Simulation summary

Crystal, Symmetry, Case, measured, Theory, Remark, Result
double perovskite Cs2CuInBr6, -, at 1.5 GPa, -, PBE, -, mean atomic volume 31 Å3/atom
In6Se5S, -, sheet, -, HSE06@PBE, -, calculated bandgap energy 2.5 eV
ScZnAlO4, R3m, -, -, vdW-DF-cx, -, effective mass of electrons 0.41 m_e
delafossite LuAgO2, -, -, -, optB88-vdW, doubtful: the cell isn't fully relaxed, mean atomic volume 16 Å3/atom
ReMo3S8, P-6m2, -, -, PBE, -, N(E) within ~0.4 eV of EF 0.252 states/eV per atom
zinc-blende boron monophosphide, -, -1% uniaxial strain along [110], -, r2SCAN, -, E_strained − E_unstrained 1.536 meV/atom; tension-positive uniaxial stress -4.106 GPa
In2PAs, R3m, -, -, r²SCAN+D3(BJ), -, calculated bandgap energy 0.5 eV
rock-salt scandium(III) nitride, -, at 5 GPa, ScN (Fm-3m) at ambient pressure: volume 10.94 Å³/atom (diffraction), rSCAN, -, mean atomic volume 11 Å3/atom